DFT results

Ga$_{2}$BP$_{3}$ (P3m1) | HSE06 hybrid DFT | theoretical widest gap near the Fermi level: 1.646 eV | theoretical gap between filled and empty levels: 1.646 eV
quartz-type germania | DD-r2SCANH | theoretical widest gap near the Fermi level: 7.505 eV | theoretical gap between filled and empty levels: 7.505 eV [expt.: band gap = 6.6 eV (hexagonal, quartz type)]
galena (lead(II) sulfide) (Fm-3m) | r2SCAN50 | theoretical widest gap near the Fermi level: 2.657 eV | theoretical gap between filled and empty levels: 2.657 eV [expt.: band gap = 0.4 eV (galena)]
delafossite CuGaO2 (R-3m) | HSE06 hybrid DFT | theoretical widest gap near the Fermi level: 2.422 eV | theoretical gap between filled and empty levels: 2.422 eV [expt.: band gap = 2.55 eV (powder, optical absorption)]
chalcopyrite-type CuPN$_{2}$ | HLE17 | theoretical widest gap near the Fermi level: 2.788 eV | theoretical gap between filled and empty levels: 2.788 eV
Li2CuO2 (C2/m), Mg substituting for Li, 1 in 12 | PBE0 (remark: doubtful) | theoretical widest gap near the Fermi level: 2.035 eV
Zr$_{2}$Sn$_{3}$S$_{5}$Se$_{5}$ (P3m1) | PBE0-1/3 | theoretical widest gap near the Fermi level: 2.274 eV | theoretical gap between filled and empty levels: 2.274 eV
Ba$_{2}$Bi$_{2}$Se$_{5}$ (P-3m1), Te atom occupying a Se lattice site (next to 3 Bi), 1 of 20 replaced | DD-RSH-CAM | theoretical widest gap near the Fermi level: 1.052 eV | theoretical gap between filled and empty levels: 1.052 eV
NaZnSeH (R-3m), neutral Na-on-Zn antisite, supercell of 32 atoms | HSE06 hybrid DFT | theoretical widest gap near the Fermi level: 3.282 eV | theoretical gap between filled and empty levels: 0.000 eV
K$_{2}$ScTlBr$_{6}$ (R3), neutral Ne at an interstitial site, supercell of 30 atoms | DFT (PBEsol) (remark: doubtful: the cells may differ in a second way, such as a distortion that only some of them made, so their differences needn't come from the stated change) | theoretical widest gap near the Fermi level: 2.695 eV | theoretical gap between filled and empty levels: 2.695 eV
Hg2WO4 (C2/c) | DD-RSH-CAM | theoretical widest gap near the Fermi level: 3.097 eV | theoretical gap between filled and empty levels: 3.097 eV
post-perovskite MgGeO3 (Cmcm), In substituting for Mg, 1 in 6 | HSE06 hybrid DFT | theoretical widest gap near the Fermi level: 3.584 eV | theoretical gap between filled and empty levels: 0.000 eV [expt.: undoped MgGeO3 (Pbca): optical gap = 5.68 eV (polycrystal, 295 K, diffuse reflectance)]
MgBe$_{2}$Zn$_{2}$S$_{5}$ (R3m), Ga atom occupying a Zn lattice site (site 2 of 2), 1 of 6 replaced | DD-r2SCANH (remark: doubtful: the run may have ended in a false, metastable or unconverged electronic or spin state) | theoretical widest gap near the Fermi level: 2.959 eV | theoretical gap between filled and empty levels: 0.000 eV | net spin moment of the cell: 0.500 μB | largest spin moment on one atom: 0.164 μB
ordered Cd$_{0.125}$Zn$_{0.875}$Te (P3m1), neutral missing Te atom (site 4 of 8), supercell of 48 atoms | HISS | theoretical widest gap near the Fermi level: 2.149 eV | theoretical gap between filled and empty levels: 2.149 eV
copper metasilicate (Pmma), Mg atom occupying a Si lattice site, 1 of 8 replaced | GW (G₀W₀@HSE06) (remark: not the ground state; doubtful) | theoretical widest gap near the Fermi level: 2.477 eV | theoretical gap between filled and empty levels: 2.477 eV [expt.: undoped CuSiO3 (dehydrated dioptase, R-3): band gap = 3.52 eV (powder, 300 K, UV-VIS reflectance)]
Na$_{2}$AgSbCl$_{6}$ (R3), neutral missing Na atom (site 1 of 2), supercell of 40 atoms | HSE06 hybrid DFT | theoretical widest gap near the Fermi level: 3.031 eV | theoretical gap between filled and empty levels: 0.000 eV
B4 magnesium selenide, S atom occupying a Se lattice site, 1 of 18 replaced | rVV10 | theoretical widest gap near the Fermi level: 2.514 eV | theoretical gap between filled and empty levels: 2.514 eV [expt.: undoped MgSe (zincblende, F-43m): band gap = 4.0 eV]
ZrSnS3Se (C2/m) | HSE06 hybrid DFT | theoretical widest gap near the Fermi level: 0.748 eV | theoretical gap between filled and empty levels: 0.748 eV
Cd5Hg3Te8 (Fmm2) | r2SCAN meta-GGA | theoretical widest gap near the Fermi level: 0.465 eV | theoretical gap between filled and empty levels: 0.465 eV
Na$_{2}$YScSe$_{4}$ (P2/m) | HISS | theoretical widest gap near the Fermi level: 2.834 eV | theoretical gap between filled and empty levels: 2.834 eV | shear modulus (Hill average): 29.45 GPa | Young's modulus (Hill average): 72.47 GPa | Poisson's ratio (Hill average): 0.231
BaLa$_{2}$RuO$_{6}$ (R-3) | PBEsol0 | theoretical widest gap near the Fermi level: 2.767 eV | theoretical gap between filled and empty levels: 2.767 eV | largest spin moment on one atom: 1.401 μB
ilmenite-type zinc metatitanate (R-3), Hf atom occupying a Zn lattice site, 25% Hf substitution | r2SCAN meta-GGA | theoretical widest gap near the Fermi level: 3.339 eV | theoretical gap between filled and empty levels: 0.000 eV [expt.: undoped ZnTiO3 (R-3): band gap = 3.06 eV]
Zn$_{7}$S$_{3}$Te$_{4}$ (Imm2), neutral missing S atom (site 1 of 2), supercell of 28 atoms | r2SCAN+D4 | theoretical widest gap near the Fermi level: 1.078 eV | theoretical gap between filled and empty levels: 1.078 eV
Ba$_{3}$NiO$_{4}$ (R-3c), S atom occupying an O lattice site (next to 6 Ba), 1 of 16 replaced | HSE06 hybrid DFT | theoretical widest gap near the Fermi level: 3.360 eV | theoretical gap between filled and empty levels: 3.360 eV | net spin moment of the cell: 8 μB | largest spin moment on one atom: 1.554 μB
BaCu$_{2}$O$_{2}$ (I4$_{1}$/amd), B atom occupying a Cu lattice site, 1 of 12 replaced | N12-SX | theoretical widest gap near the Fermi level: 1.720 eV | theoretical gap between filled and empty levels: 1.720 eV
SrPtH$_{4}$ (Immm), Au atom occupying a Pt lattice site, 1 of 6 replaced | DFT (PBEsol) | theoretical widest gap near the Fermi level: 1.344 eV | theoretical gap between filled and empty levels: 0.000 eV
perovskite LaZrNO$_{2}$, S atom occupying a N lattice site, 1 of 8 replaced | DFT (PBEsol) | theoretical widest gap near the Fermi level: 1.627 eV | theoretical gap between filled and empty levels: 0.000 eV [expt.: undoped LaZrNO2 (Pnma): band gap = 2.8 eV]
Ag$_{2}$CdSnS$_{2}$Se$_{2}$ (Fmm2), Zn atom occupying an Ag lattice site, 25% Zn substitution | r2SCAN+D3(BJ)-ATM | theoretical widest gap near the Fermi level: 0.701 eV | theoretical gap between filled and empty levels: 0.000 eV
ScGa$_{3}$Al$_{3}$N$_{7}$ (Cm), S atom occupying a N lattice site (site 3 of 7), 1 of 21 replaced | HSE06 hybrid DFT | theoretical widest gap near the Fermi level: 2.762 eV | theoretical gap between filled and empty levels: 0.828 eV | net spin moment of the cell: 1 μB | largest spin moment on one atom: 0.089 μB
stannite Cu$_{2}$HgGeTe$_{4}$, neutral missing Cu atom, supercell of 32 atoms | HSE06 hybrid DFT | theoretical widest gap near the Fermi level: 0.517 eV | theoretical gap between filled and empty levels: 0.000 eV
HgGaTeI, two-dimensional (2D) nanosheet | HISS | theoretical widest gap near the Fermi level: 2.708 eV | theoretical gap between filled and empty levels: 2.708 eV
In$_{2}$Al$_{2}$PAs$_{3}$ (P-4m2), Sn atom occupying a P lattice site, 1 of 4 replaced | TASK (remark: doubtful) | theoretical widest gap near the Fermi level: 1.292 eV